Crystal, Space group, System, Method, Result, expt.
Cd4Te3Se, P-43m, -, DFT (LDA), GH 15.26 GPa; E_VRH 41.45 GPa; C11 60.97 GPa; C12 42.64 GPa; C44 21.47 GPa, -
wurtzite InN, P63mc, -, MACE-MPA-0 (machine-learned potential), GH 52.08 GPa; E_VRH 135.4 GPa; C11 189.4 GPa; C12 87.86 GPa; C13 69.49 GPa; C33 183.3 GPa, "C12 104 GPa (298 K); InN (P63mc): C11 225 GPa (film, grazing-incidence inelastic x-ray scattering), C13 108 GPa (film, grazing-incidence inelastic x-ray scattering), C33 265 GPa (film, grazing-incidence inelastic x-ray scattering)"
Ca₂MgH₄Bi₂O₁₀, P1̄, -, MACE-MPA-0 (machine-learned potential), GH 25.62 GPa; E_VRH 66.45 GPa; Poisson's ratio (Hill) 0.297; polycrystalline longitudinal sound velocity 4.399 km/s; polycrystalline shear wave velocity 2.365 km/s; Debye temperature derived from elastic moduli 333.5 K, -
Ag2CoSn, Pmm2, -, MACE-MPA-0 (machine-learned potential), GH 25.10 GPa; E_VRH 69.03 GPa; Poisson's ratio (Hill) 0.375; polycrystalline longitudinal sound velocity 3.621 km/s; polycrystalline shear wave velocity 1.617 km/s; Debye temperature derived from elastic moduli 211.2 K, -
NaLiCl₂, P4/mmm, -, PET-OMat-S (machine-learned potential), GH 16.72 GPa; E_VRH 41.68 GPa; C11 49.54 GPa; C12 16.64 GPa; C13 15.99 GPa; C33 50.22 GPa, -
SnSiO4, F-43m, -, SevenNet-0 (machine-learned potential), GH 23.74 GPa; E_VRH 66.10 GPa; C11 118.5 GPa; C12 93.63 GPa; C44 36.57 GPa; Poisson's ratio (Hill) 0.392, -
NiCuAl₂, Cmmm, -, SevenNet-l3i5 (machine-learned potential), GH 44.50 GPa; E_VRH 120.1 GPa; Poisson's ratio (Hill) 0.349; polycrystalline longitudinal sound velocity 6.216 km/s; polycrystalline shear wave velocity 2.994 km/s; Debye temperature derived from elastic moduli 408.7 K, -
wurtzite GaN, P63mc, -, GFN1-xTB (tight binding), GH 52.84 GPa; E_VRH 134.0 GPa; C11 174.4 GPa; C12 63.45 GPa; C13 48.27 GPa; C33 199.7 GPa, "shear modulus 120 GPa (isotropic average), Young's modulus 320 GPa, C11 390 GPa (single crystal, 300 K), C12 141 GPa (wurtzite, 300 K), C13 106 GPa (single crystal, 300 K), C33 398 GPa (single crystal, 300 K)"
KBiO₂, R3̄m, on the lattice of RbBiO2, MACE-MPA-0 (machine-learned potential), GH 30.44 GPa; E_VRH 76.13 GPa; C11 112.0 GPa; C12 33.48 GPa; C13 20.10 GPa; C33 91.18 GPa, -
Hg₂SeS, P4̄m2, on the lattice of Cd2SeS, PET-MAD-S 1.6+D3(BJ) (machine-learned potential), GH 10.08 GPa; E_VRH 28.67 GPa; C11 80.80 GPa; C12 45.69 GPa; C13 57.93 GPa; C33 66.95 GPa, -
LaY₃O₆, Pm, -, DFT (PBE), GH 37.56 GPa; E_VRH 102.5 GPa, -
C14 Laves phase CaLi₂, -, on the lattice of CaMg2, PET-OMat-S (machine-learned potential), GH 2.86 GPa; E_VRH 8.10 GPa; C11 20.99 GPa; C12 15.56 GPa; C13 11.36 GPa; C33 22.62 GPa, -
Ba2PbTiO6, P4mm, -, DFT (PBE), GH 63.53 GPa; E_VRH 158.1 GPa; C11 228.2 GPa; C12 70.25 GPa; C13 62.17 GPa, -
InAl₂P₃, P3m1, -, PET-OMAD-S (machine-learned potential), GH 36.28 GPa; E_VRH 93.89 GPa; C11 131.4 GPa; C12 51.89 GPa; C13 43.16 GPa; C33 144.7 GPa, -
iron, Im3̄m, started as Fmmm, MACE-MPA-0 (machine-learned potential), GH 98.90 GPa; E_VRH 255.5 GPa; C11 292.3 GPa; C12 160.6 GPa; C44 129.8 GPa; ΔE vs. BCC 0.00 meV per atom, "shear modulus 82 GPa (α bcc), Young's modulus 211.4 GPa (bcc), C11 242 GPa (bcc, extrapolated to 0 K), C12 141 GPa (α, bcc, single crystal, 298 K), C44 116 GPa (α (ferrite), single crystal)"
PtInSn, F4̄3m, -, PET-MAD-S 1.6 (machine-learned potential), GH 28.73 GPa; E_VRH 77.49 GPa; C11 121.1 GPa; C12 67.28 GPa; C44 30.03 GPa; Poisson's ratio (Hill) 0.348, -